Simulation summary

Q: What does WC give for potassium thallium barium bromide (KTlBa₂Br₆) (R3, no. 146)?
A: The calculated E_gap is 4.3 eV.

Q: What does r2SCAN meta-GGA give for HfMnPtRh intermetallic (F4̄3m, no. 216)?
A: The mean density of states in a window of roughly ±0.2 eV centred on E_F is 0.632 states/eV per atom, the average band velocity magnitude at E_F is 5.301 10⁵ m/s, the spin polarization near the Fermi level is -17.55 % and the max. atomic spin moment m_s is 4.277 μB.

Q: What does M08-HX give for In₂GeCl₂Br₂ (Immm, no. 71)?
A: The calculated E_gap is 4.3 eV.

Task: estimate the DFT (PBEsol) result for Rb2SrCd2O4 (C2/m) (remark: doubtful).
Answer: direction-averaged hole mass m_h (harmonic mean) 1.432 mₑ

Task: estimate the HSE06 hybrid DFT result for AuAgZnIn intermetallic (F4̄3m, no. 216) (remark: without LO-TO splitting).
Answer: highest Γ-point phonon frequency 132 cm^-1

Q: What does r2SCAN+D3(BJ)+SOC give for 1T-vanadium(IV) selenide (+0.8% biaxial strain in the (0001) plane)?
A: The net magnetic moment μ is 0.4 μ_B/atom.

Q: What does r2SCAN meta-GGA give for Ni2Ge (P63/mmc) (remark: without LO-TO splitting)?
A: The highest Γ-point phonon frequency is 297 cm^-1.

Q: What does DFT-LDA give for indium aluminum phosphide (In₂Al₃P₅) (I4̄m2, no. 119)?
A: The direction-averaged hole mass m_h (harmonic mean) is 0.266 mₑ.

Task: estimate the PET-OMat-S (machine-learned potential) result for ZnPt₂In intermetallic (Pmm2, no. 25) (remark: without LO-TO splitting).
Answer: highest Γ-point phonon frequency 182 cm^-1

Task: estimate the B1WC result for HgIn2Se4 (P-42m).
Answer: calculated lowest direct band-gap energy E_dir 1.493 eV
When HgIn2Se4 (I-4) is measured, the band gap is 1.45 eV.

Q: What does DFT (PBEsol) give for AgGaS₂ (silver gallium disulfide) (P3m1, no. 156)?
A: The atomic volume is 18 Å³ per atom.
In experiments on AgGaS2 (I-42d), the volume is 21.15 Å³/atom (diffraction).

Task: estimate the mBEEF result for Hf₃ZrC₂N₂ (Cmmm, no. 65).
Answer: mean density of states in a window of roughly ±0.2 eV centred on E_F 0.222 states/eV per atom